Cs2Hg3Te4 (Pbcn)
functional: HSE06 hybrid DFT
theoretical VBM–CBM gap: 1.9 eV

CuHgSbTeSe2 (Cmc21)
functional: HSE06 hybrid DFT
theoretical VBM–CBM gap: 0.2 eV

orthorhombic germanium(II) fluoride (Pnma)
functional: r²SCAN+rVV10
theoretical VBM–CBM gap: 4.8 eV

tetragonal Tl₂HgSe₄ (I4̄2d)
functional: HSE06 hybrid DFT
theoretical VBM–CBM gap: 1.4 eV

rhombohedral LaSeBr (R3̄m)
functional: DD-r²SCANH with spin-orbit coupling
theoretical VBM–CBM gap: 4.1 eV

orthorhombic BaSiN₂ (Cmce)
functional: HSE06 hybrid DFT
theoretical VBM–CBM gap: 4.1 eV
experiment: band gap = 4.1 eV (powder, diffuse reflectance)

BaGeF6 (Fm-3m)
functional: DFT (PBE)
theoretical VBM–CBM gap: 6.1 eV

Ti8C5 (R-3m)
functional: r2SCAN meta-GGA
theoretical VBM–CBM gap: 0.0 eV